Calculated properties

Formula, Symmetry, System, measured, Theory, Remark, Mean atomic volume [A^3/atom]
SnSi2O6, No. 5, under biaxial strain of +0.75% in the (001) plane, -, GGA-PBEsol, -, 14.3
dicobalt silicate, No. 227, under biaxial strain of +0.8% in the (110) plane, unstrained Co2SiO4 (Pnma): volume = 10.56 Å³/atom (diffraction), rigid-ion Morse (force field), -, 9.8
Y2HfNbO7, Cm, -, -, MACE-MPA-0 (machine-learned potential), -, 13.8
SrSnTi2O6 (strontium tin titanium oxide), No. 123, -, -, MACE-MPA-0 (machine-learned potential), -, 12.3
ScB5P6, No. 38, -, -, GFN1-xTB (tight binding), -, 15.4
WVS2Te2, No. 156, under biaxial strain of +3% in the (0001) plane, -, PBE+D3(BJ), -, 21.1
InGa2As3, I-4m2, -, -, DFT-LDA, -, 24.0
SrPbZr2O6, Pmm2, -, -, MACE-MPA-0 (machine-learned potential), -, 15.1
ordered Hf0.5Zr0.5, No. 187, -, -, GGA-PBE, -, 22.9
Ag2O3, Fdd2, -0.5% uniaxial strain along [001], unstrained Ag2O3 (Fdd2): volume = 12.36 Å³/atom (diffraction), PET-MAD-S 1.6 (machine-learned potential), -, 12.4
In2NP, No. 160, -, -, GGA-PBE, -, 21.0
zinc thioindate, No. 40, -, ZnIn2S4 (R3m): volume = 22.65 Å³/atom (diffraction), r2SCAN meta-GGA, -, 24.2
Cd-Pb compound Cd2Pb, No. 194, at 6 GPa, -, PET-OMat-S (machine-learned potential), -, 24.0
NaNbO2S, P4/mmm, at 15 GPa, -, GGA-PBEsol, -, 13.9
elemental iron, No. 225, under biaxial strain of +0.8% in the (001) plane, "unstrained Fe (Im-3m): volume = 11.77 Å³/atom (300 K, diffraction)", GGA-PBE, doubtful, 10.5
ordered CdS0.25Se0.25Te0.5, No. 12, -, -, SevenNet-0 (machine-learned potential), -, 25.6